Task: estimate the r2SCAN+D3(BJ) result for stibnite-type bismuth sulfide (+2.4% biaxial strain in the (001) plane).
Answer: volume per atom 26 Å3/atom
In experiments on unstrained Bi2S3 (Pnma), the volume is 25.36 Å³/atom (diffraction).

Q: What does AM05 give for delafossite copper gallium oxide in R-3m?
A: The volume per atom is 11 Å3/atom.
When CuGaO2 (R-3m) is measured, the volume is 11.32 Å³/atom (diffraction).